Calculated properties

Formula	Symmetry	Case	expt.	Method	Remark	Result
Hg2Cd4SeSTe4	C222, No. 21	+1% biaxial strain in the (001) plane	-	DFT-PBEsol	-	energy relative to the unstrained cell 0.628 meV/atom; mean in-plane stress, positive in tension 0.379 GPa
Fe2Cu2Sr3O5S2	I4/mmm, No. 139	-2% biaxial strain in the (001) plane	-	DFT-r2SCAN	-	net magnetic moment 0.63 μB per atom
Ni3As2O8	P-1, No. 2	-	Ni3As2O8 (Cmce): volume = 10.51 Å³/atom (diffraction)	DFT-r2SCAN	-	volume 11.7 Å³ per atom
Pb3BaO4	Cmmm, No. 65	-	-	vdW-DF2	-	calculated smallest direct gap 0.728 eV
Al2MgO4	Cmcm, No. 63	-	bulk modulus = 204 GPa (powder, X-ray diffraction in a helium-loaded diamond anvil cell)	DFT-PBEsol	-	bulk modulus 208 GPa
SnZnGePAs	P1, No. 1	-1% biaxial strain in the (001) plane	-	DFT (LDA)	-	volume 20.6 Å³ per atom
ZnHfO3	R3c	-	-	CAM-B3LYP	-	volume 11.6 Å³ per atom
C10H12N4O5Te	P1	-	-	rVV10	doubtful	mean electron effective mass 4.01 electron masses
Cu2HfP2	P-3m1	-0.5% biaxial strain in the (0001) plane	-	DFT-PBEsol	without LO-TO splitting	highest zone-center phonon frequency 359 cm⁻¹
Zr3Nb2Se10	C2/m	-	-	r2SCAN+D3(BJ)	-	density of states within about 0.4 eV of the Fermi level 0.336 states/eV per atom
Sc3TeS2	P-3m1, No. 164	at 2 GPa	-	r2SCAN+D3(BJ)	-	lattice constant a 3.722 Å; lattice constant c 21.59 Å; density 4.187 g/cm³; mean distance to the nearest neighbour 2.653 Å; shortest distance from Te to its first shell of neighbours 2.854 Å; longest distance from Te to its first shell of neighbours 2.917 Å
Re7V2	P-3m1, No. 164	-2.4% biaxial strain in the (0001) plane, other dimensions held	-	PET-OMAD-S (machine-learned potential)	-	energy relative to the unstrained cell 39.95 meV/atom; mean in-plane stress, positive in tension -19.94 GPa